crystal  symmetry  system  expt.  theory  remark  volume [Å³ per atom]
CdZnTe2  R3m  -3% biaxial strain in the (0001) plane  -  bond-order (force field)  -  29.5
Al2BaO6Zr  P4/mmm, #123  -  -  GGA-PBEsol  -  10.5
ordered Ga0.25Al0.75As  Amm2, #38  biaxial ε∥ = -1.2%, (100) plane  -  PET-MAD-S 1.6 (machine-learned potential)  -  22.5
RuSi2  Fm-3m, #225  -  -  revPBE  -  15.5
O2Ti  Fd-3m, #227  -  O2Ti (P42/mnm): volume 10.41 Å³/atom (diffraction)  GGA-PBE  -  24.6
In3GaAlP5  R3m  -  -  MACE-MPA-0+D3(BJ) (machine-learned potential)  -  23.6
Bi2Sn3  Pn-3m, #224  +4.5% [111] uniaxial strain  -  MACE-MPA-0 (machine-learned potential)  -  39.3
HfO8SiTi2  Pm, #6  +3% [010] uniaxial strain  -  GGA-PBEsol  -  10.3
tetragonal La2CoO4  I4/mmm  +2% biaxial strain in the (110) plane  unstrained La2CoO4 (Cmce): volume 13.50 Å³/atom (diffraction)  MACE-MPA-0 (machine-learned potential)  -  14.0
ordered Ge0.75Sn0.25Se0.875Te0.125  Pm, #6  biaxial ε∥ = +3%, (001) plane  -  MACE-MPA-0 (machine-learned potential)  -  25.3
Ba2O6PbSn  P4/mmm, #123  -  -  GGA-PBEsol  -  14.9
La3Ga2Al2Cl  Cm  +0.8% uniaxial strain along [010]  -  GGA-PBEsol  -  23.7
Al2As3Ga  P3m1, #156  biaxial ε∥ = +1%, (11-20) plane  -  GFN1-xTB (tight binding)  -  22.7
PdSeS  Pca21  -2% biaxial strain in the (001) plane  -  rev-vdW-DF2  -  20.3
InN6Sc5  Cmmm, #65  -  -  GGA-PBE  -  11.8
sphalerite TeZn  -  biaxial ε∥ = -1.5%, (001) plane  unstrained TeZn (F-43m): volume 28.22 Å³/atom (diffraction)  GGA-PBE  -  29.0
ordered Sn0.2Si0.8C  P3m1, #156  -  -  r2SCAN+D3(BJ)  -  11.3
ordered NbS0.5SeTe0.5  P3m1, #156  P3m1 atomic arrangement with 31% mixed pairs  -  r2SCAN+D3(BJ)  -  22.6
B4Co2CrNi  Pm, #6  -  -  MACE-MPA-0 (machine-learned potential)  -  8.0
BN2Sc  P3m1, #156  -  -  MACE-MPA-0 (machine-learned potential)  -  9.9
AuGd2Sn4  P-4m2, #115  -  -  SevenNet-l3i5 (machine-learned potential)  -  27.2
BiSbTe3  R3m, #160  -  -  SevenNet-l3i5+D3(BJ) (machine-learned potential)  -  32.5
B2 NbRu  -  -  volume 16.14 Å³/atom (diffraction)  PET-OMat-S (machine-learned potential)  -  16.1
HfZrNbN3  P3m1  +2.4% biaxial strain in the (0001) plane  -  PET-OMat-S (machine-learned potential)  -  11.9
ReSTe  R3m, #160  biaxial ε∥ = -1%, (0001) plane  unstrained ReSTe (F-43m): volume 21.19 Å³/atom (diffraction)  PBE+D3(BJ)  -  19.7
Cu2In3  C2/m, #12  at 2.5 GPa  -  r²SCAN  -  18.7
Co2NiRuSi8  P2/m, #10  biaxial ε∥ = -2.4%, (100) plane  -  GFN1-xTB (tight binding)  -  14.7
Al5AsN4  I-4, #82  -  -  GGA-PBEsol  -  12.3
HgRuP2  R3m  at 1.5 GPa  -  rev-vdW-DF2  -  20.8
Li2TaNbO6  C2  +1% biaxial strain in the (100) plane  -  GGA-PBEsol  -  12.1
Cr2N7Nb4V  C2/m, #12  -  -  GGA-PBEsol  doubtful  9.7
ordered Na0.5Li0.5CuSe  Immm, #71  -  -  r²SCAN  -  25.7